DFT results

CsRbSnCl6 in F-43m
functional: PBEsol
static ε_r: 7.5

ordered Sn₀.₅Ge₀.₅S₁.₅Se₀.₅ in P1
functional: r2SCAN
static ε_r: 8.6

In₃Al₂GaP₃As₃ in Cm
functional: PBEsol
remark: doubtful
static ε_r: 13.8

Cu2InAlO4 in P2/m
functional: LDA
static ε_r: 9.2

cubic BZO
functional: PBE
static ε_r: 65.6
experiment: static permittivity 43 (perovskite, 298 K)

ordered Cd₀.₂₅Mg₀.₇₅O in Pm
functional: PBEsol
static ε_r: 6.9

CaCd₃F₈ in Pm-3m
functional: PBE
static ε_r: 9.6

Na₂Te (sodium telluride) in I4/mmm
functional: PBE
static ε_r: 8.0

rock-salt sodium fluoride
functional: PBE
static ε_r: 5.6
experiment: static permittivity 5.1

Cs2PtF6 in Fm-3m
functional: r2SCAN
static ε_r: 4.9

ScAlN2 in R-3m
functional: PBEsol
static ε_r: 31.3

NaNO₂ (sodium nitrite) in Imm2
functional: PBE
static ε_r: 5.3
experiment: static permittivity 8 (single crystal, 300 K, largest value)

MgCd₂Cl₆ in P-31m
functional: PBE+D3(BJ)
static ε_r: 6.6

InGa₂P₃ in Cmc2₁
functional: PBE
remark: doubtful
static ε_r: 13.3

Cs₂PbGeCl₆ in Fm-3m
functional: PBEsol
remark: doubtful
static ε_r: 46.1

InAl₂P₂As in P3m1
functional: PBEsol
remark: doubtful
static ε_r: 12.3